Computed values

- ordered Ge0.625Si0.375 (#8), +3% biaxial strain in the (001) plane: DFT (r2SCAN) lattice constant a 15.10 Å, lattice constant b 4.046 Å, lattice constant c 6.776 Å, density 4.108 g/cm³, mean distance to the nearest neighbour 2.417 Å, shortest distance from Si to its first shell of neighbours 2.401 Å
- LaAlH6 (#166), +1% biaxial strain in the (0001) plane: DFT (PBEsol) lattice constant a 6.499 Å, lattice constant c 6.239 Å, density 3.753 g/cm³, mean distance to the nearest neighbour 1.824 Å, shortest distance from La to its first shell of neighbours 2.411 Å, longest distance from La to its first shell of neighbours 2.416 Å; vs experimental value: unstrained LaAlH6 (R-3m): a = 6.514, c = 6.327 Å (synchrotron powder XRD)
- MgSnSSe (#187), at 4.5 GPa: rev-vdW-DF2 lattice constant a 3.939 Å, lattice constant c 15.91 Å, density 3.946 g/cm³, mean distance to the nearest neighbour 2.510 Å, shortest distance from Mg to its first shell of neighbours 2.295 Å, longest distance from Mg to its first shell of neighbours 2.295 Å
- AgCu2Sb (#156), -0.75% uniaxial strain along [11-20]: DFT (PBE) lattice constant a 4.357 Å, lattice constant c 12.97 Å, density 8.386 g/cm³, mean distance to the nearest neighbour 2.631 Å, shortest distance from Ag to its first shell of neighbours 2.530 Å, longest distance from Ag to its first shell of neighbours 3.308 Å
- Hf2NbVN4 (#12): DFT (PBEsol) lattice constant a 10.16 Å, lattice constant b 3.117 Å, lattice constant c 5.394 Å, density 11.00 g/cm³, mean distance to the nearest neighbour 2.163 Å, β of the conventional cell 100.2 °
- Sr3Zr3In2N2 (#115), +2.4% biaxial strain in the (001) plane: DFT (PBEsol) lattice constant a 4.889 Å, lattice constant c 9.439 Å, density 5.845 g/cm³, mean distance to the nearest neighbour 2.539 Å, shortest distance from In to its first shell of neighbours 3.235 Å, longest distance from In to its first shell of neighbours 3.569 Å
- ordered CeSn0.5Si0.5O4 (#119), +2% biaxial strain in the (110) plane: DFT (PBE) lattice constant a 7.154 Å, lattice constant c 6.788 Å, density 5.312 g/cm³, mean distance to the nearest neighbour 1.895 Å, shortest distance from Ce to its first shell of neighbours 2.221 Å, longest distance from Ce to its first shell of neighbours 2.429 Å
- SnGeHf2O8 (Cmm2), at 6 GPa: DFT (PBE) lattice constant a 6.658 Å, lattice constant b 6.670 Å, lattice constant c 6.304 Å, density 8.022 g/cm³, mean distance to the nearest neighbour 1.984 Å, shortest distance from Ge to its first shell of neighbours 1.924 Å
- ordered Ge0.5Si2.5N4 (#166): DFT (PBE) lattice constant a 5.561 Å, lattice constant c 13.69 Å, density 4.418 g/cm³, mean distance to the nearest neighbour 1.828 Å
- Se (#152): PBE+D3(BJ) lattice constant a 4.060 Å, lattice constant c 5.130 Å, density 5.373 g/cm³, mean distance to the nearest neighbour 2.442 Å; vs experimental value: a = 4.366, c = 4.954 Å (diffraction), density = 4.81 g/cm³ (hexagonal chains, 298 K)
- Na2MgCrF7 weberite: PBE+U lattice constant a 7.266 Å, lattice constant b 10.38 Å, lattice constant c 7.536 Å; vs experimental value: a = 7.15, b = 10.2, c = 7.39 Å (powder, on the paper's own axes)
- Sn2Ge5Si5 (P3m1): DFT (PBE) lattice constant a 4.091 Å, lattice constant c 20.10 Å, density 4.223 g/cm³, mean distance to the nearest neighbour 2.468 Å
- hexagonal close-packed Mg, at 8 GPa: DFT (r2SCAN) lattice constant a 3.020 Å, lattice constant c 4.894 Å, density 2.088 g/cm³, mean distance to the nearest neighbour 3.005 Å, shortest distance from Mg to its first shell of neighbours 3.005 Å, longest distance from Mg to its first shell of neighbours 3.020 Å; vs experimental value: Mg (P63/mmc) at ambient pressure: density = 1.74 g/cm³ (cast); Mg (hcp, P63/mmc) at ambient pressure: a = 3.21, c = 5.21 Å (298 K)
- ordered Ge1.5Si1.5N4 (#174), -3% biaxial strain in the (0001) plane: DFT (PBEsol) lattice constant a 7.601 Å, lattice constant c 3.039 Å, density 4.522 g/cm³, mean distance to the nearest neighbour 1.741 Å, shortest distance from Si to its first shell of neighbours 1.701 Å, longest distance from Si to its first shell of neighbours 1.746 Å
- VCo6Sn2Ge4 (P6/mmm): DFT (PBE) lattice constant a 5.116 Å, lattice constant c 8.035 Å
- MnS (R-3m): DFT (PBE) lattice constant a 3.639 Å, lattice constant c 8.828 Å, density 4.280 g/cm³, mean distance to the nearest neighbour 2.565 Å; vs experimental value: MnS (cubic): density = 3.99 g/cm³ (298 K)
- ordered CdS0.6Se0.2Te0.2 (#44), at 6 GPa: DFT (PBE) lattice constant a 4.214 Å, lattice constant b 4.214 Å, lattice constant c 29.22 Å, density 5.535 g/cm³, mean distance to the nearest neighbour 2.536 Å, shortest distance from S to its first shell of neighbours 2.502 Å
- CaCuF3 (P2/m): DFT (PBE) lattice constant a 4.367 Å, lattice constant b 3.663 Å, lattice constant c 5.900 Å, density 2.944 g/cm³, mean distance to the nearest neighbour 1.989 Å, β of the conventional cell 106.3 °
- ordered In0.5Ga0.5S0.5Se0.5, two-dimensional crystal: DFT (PBEsol) lattice constant a 3.773 Å, mean distance to the nearest neighbour 2.498 Å, height between the outermost atoms 5.021 Å
- ordered Hf0.75Ti0.25O2 (#121): DFT (PBE) lattice constant a 5.034 Å, lattice constant c 10.46 Å, density 8.906 g/cm³, mean distance to the nearest neighbour 1.981 Å
- ordered Na0.5Li0.5CuSe (#71), -1% biaxial strain in the (001) plane: DFT (PBEsol) lattice constant a 5.426 Å, lattice constant b 10.02 Å, lattice constant c 10.92 Å, density 3.527 g/cm³, mean distance to the nearest neighbour 2.392 Å, shortest distance from Cu to its first shell of neighbours 2.244 Å
- K2S3 (#36), -3% biaxial strain in the (001) plane: DFT (PBEsol) lattice constant a 6.949 Å, lattice constant b 9.702 Å, lattice constant c 7.510 Å, density 2.288 g/cm³, mean distance to the nearest neighbour 2.495 Å, shortest distance from K to its first shell of neighbours 3.010 Å; vs experimental value: K2S3 (Cmc21): a = 7.309, b = 9.914, c = 7.473 Å (diffraction, on the paper's own axes); unstrained K2S3 (Cmc21): density = 2.146 g/cm³ (X-ray density)
- HFeSe2 (#58), +0.8% biaxial strain in the (001) plane: DFT (PBEsol) lattice constant a 5.243 Å, lattice constant b 5.842 Å, lattice constant c 3.595 Å, density 6.479 g/cm³, mean distance to the nearest neighbour 1.875 Å, shortest distance from Se to its first shell of neighbours 1.709 Å
- GeSc2Se2Te2 (#25), -0.75% biaxial strain in the (010) plane: DFT (PBE) lattice constant a 5.621 Å, lattice constant b 5.749 Å, lattice constant c 11.44 Å, density 5.171 g/cm³, mean distance to the nearest neighbour 2.746 Å, shortest distance from Te to its first shell of neighbours 2.810 Å
- PbMgSSe (#123): DFT (r2SCAN) lattice constant a 4.059 Å, lattice constant c 5.864 Å, density 5.887 g/cm³, mean distance to the nearest neighbour 2.870 Å
- Fe3AsO7 (R3m): PBE+U lattice constant a 8.241 Å, lattice constant c 7.063 Å
- Fe3PtNi8 (Pmmm), +3% biaxial strain in the (001) plane: DFT (PBEsol) lattice constant a 3.649 Å, lattice constant b 3.651 Å, lattice constant c 10.17 Å, density 10.20 g/cm³, mean distance to the nearest neighbour 2.472 Å, shortest distance from Pt to its first shell of neighbours 2.556 Å
- YScInAlO6 (#146): DFT (PBE) lattice constant a 5.413 Å, lattice constant c 14.28 Å, density 5.108 g/cm³, mean distance to the nearest neighbour 2.024 Å, shortest distance from O to its first shell of neighbours 1.964 Å, longest distance from O to its first shell of neighbours 2.392 Å
- NiAl (#38), started as Amm2: DFT (PBE) lattice constant a 3.579 Å, lattice constant b 7.583 Å, lattice constant c 7.344 Å, density 5.710 g/cm³, mean distance to the nearest neighbour 2.470 Å, shortest distance from Ni to another atom 2.358 Å; vs experimental value: NiAl (Pm-3m): density = 5.86 g/cm³
- LaRu2P2 (#139), -2.4% biaxial strain in the (110) plane: DFT (r2SCAN) lattice constant a 4.000 Å, lattice constant c 10.69 Å, density 7.832 g/cm³, mean distance to the nearest neighbour 2.480 Å, shortest distance from Ru to its first shell of neighbours 2.308 Å, longest distance from Ru to its first shell of neighbours 2.308 Å; vs experimental value: unstrained LaRu2P2 (ThCr2Si2-type tetragonal, I4/mmm): a = 4.025, c = 10.662 Å (powder X-ray diffraction)
- ordered Hf0.25Zr0.75O2 (#115), -0.8% uniaxial strain along [001]: DFT (PBE) lattice constant a 3.612 Å, lattice constant c 10.43 Å, density 7.079 g/cm³, mean distance to the nearest neighbour 2.077 Å, shortest distance from Hf to its first shell of neighbours 2.077 Å, longest distance from Hf to its first shell of neighbours 2.077 Å
- CoGe2 (#64), +0.5% biaxial strain in the (001) plane: DFT (PBEsol) lattice constant a 10.82 Å, lattice constant b 5.615 Å, lattice constant c 5.570 Å, density 8.013 g/cm³, mean distance to the nearest neighbour 2.446 Å, shortest distance from Co to its first shell of neighbours 2.443 Å; vs experimental value: unstrained CoGe2 (face-centered orthorhombic): density = 7.5 g/cm³